formula; space group; system; theory; remark; result; expt.
lithium aluminum cobalt oxide (Li2AlCoO4); P2/m; -; DFT-PBEsol; -; computed VBM–CBM gap 1.0 eV; -
barium iron ruthenium oxide (BaFeRuO6); P312; -; DFT-r2SCAN; -; net spin moment 0.7 μB/atom; -
GeS; P3m1; +2% biaxial strain in the (0001) plane; r2SCAN+rVV10; -; volume 24 A^3/atom; unstrained GeS (Pnma): volume 20.48 Å³/atom (diffraction)
MgGeN2O8; C2/m; -; DFT-r2SCAN; -; ΔHf -0.7 eV per atom; -
rock salt InAs; -; uniaxially strained by -1.5% along [110]; DFT (LDA); -; "DOS near EF (about ±0.2 eV) 0.567 states/eV per atom; mean Fermi velocity ⟨vF⟩ 8.607 10⁵ m/s"; -
Na2InAlSe4; I-4; on the lattice of Ag2InAlSe4; DFT-PBEsol; without LO-TO splitting; maximum zone-center phonon frequency (no LO-TO splitting) 378 cm-1; -
Ga4AlP3Sb2; R3m; -; MS1; -; computed VBM–CBM gap 0.0 eV; -
YAl2Ge2; P-3m1; -; DFT-PBEsol; -; lowest zone-center optical phonon frequency (negative if imaginary) 110.8 cm-1; -
HfW intermetallic; P4/nmm; -; HSE12s; -; computed VBM–CBM gap 0.0 eV; -
cubic perovskite CsMgCl3; Pm-3m; -; SCAN; -; volume 26 A^3/atom; -
zinc sulfide (ZnS); P3m1; -; Stillinger-Weber (force field); -; volume 20 A^3/atom; ZnS (10-layer polytype, P63mc): volume 19.76 Å³/atom (diffraction)
HfLi2 intermetallic; P6/mmm; -; DFT-PBEsol; -; "lowest zone-center optical phonon frequency (negative if imaginary) 170.7 cm-1; phonon-limited basal-plane resistivity at room temperature 45.65 μΩ-cm; phonon-limited resistivity along the c axis at room temperature 22.98 μΩ-cm; λ 0.622; electronic mean free path at room temperature 4.913 nm"; -